formula & space group & system & theory & remark & result & measured \\
\hline
tetragonal AlB4N5 & I-4m2 & - & HSE06 & - & volume 7 Å³ per atom & - \\
HfMn2Ga5 & I4/mmm & spins alternating (101) planes & PBEsol & - & volume 15 Å³ per atom & - \\
trigonal ScBN2 & P3m1 & - & r2SCAN+rVV10 & - & volume 10 Å³ per atom & - \\
5H-BaCrO3 & - & - & PBEsol & not the ground state & volume 12 Å³ per atom & - \\
AmOBr & - & sheet, +0.75% biaxial strain in its plane & PBEsol+U & - & net magnetic moment 2.0 μB per atom & - \\
hexagonal InN & - & under biaxial strain of +2.25% in the (0001) plane & GFN1-xTB (tight binding) & without LO-TO splitting & highest zone-center phonon frequency 417 cm⁻¹ & InN (F-43m): highest zone-centre phonon = 457 cm⁻¹ (film, Raman scattering) \\
PtAuO2 & P2/m & - & r²SCAN & - & density of states within about 0.2 eV of the Fermi level 0.348 states/eV per atom & - \\
tetragonal Y4Rh3Pt & P4/mmm & - & r²SCAN & - & volume 20 Å³ per atom & - \\
monoclinic WV3O8 & P2/m & shear strain of +3.6% between the [010] and [001] directions & SCAN & - & density of states within about 0.4 eV of the Fermi level 0.356 states/eV per atom; spin polarisation near the Fermi level 88.65 %; largest spin moment on one atom 1.401 μB & - \\
tetragonal EuMg2AgSi & I4mm & - & SevenNet-0 (machine-learned potential) & - & lowest optical phonon at the zone centre (negative if imaginary) 75.39 cm⁻¹ & - \\
orthorhombic CaSc2O4 & Pnma & shear strain of +5.4% between the [100] and [010] directions & r²SCAN & - & mean distance to the nearest neighbour 2.132 Å; shortest distance from Sc to its first shell of neighbours 2.059 Å; longest distance from Sc to its first shell of neighbours 2.188 Å & - \\
tetragonal Pu5Si3 & I4/mcm & - & LDA (VWN) & - & density of states within about 0.4 eV of the Fermi level 2.928 states/eV per atom; spin polarisation near the Fermi level 72.43 %; largest spin moment on one atom 4.709 μB & - \\
CsTaCl6 & F-43m & - & PET-OMat-S (machine-learned potential) & - & longitudinal speed of sound in a polycrystal 1.444 km/s; transverse speed of sound in a polycrystal 0.649 km/s; elastic Debye temperature 64.87 K & - \\
monoclinic ordered Cd0.4Hg0.4Zn0.2Se0.6S0.4 & Cm & under biaxial strain of +2% in the (100) plane & Stillinger-Weber (force field) & - & energy relative to the unstrained cell 6.738 meV/atom; mean in-plane stress, positive in tension 2.079 GPa & - \\
TaWAl10 & P312 & - & PBEsol & - & formation energy -0.2 eV per atom & - \\
cubic Ni2CuSn & Fm-3m & shear strain of +3% between the [110] and [001] directions & PET-OMat-S (machine-learned potential) & - & energy relative to the unstrained cell 3.207 meV/atom; shear stress 2.583 GPa & - \\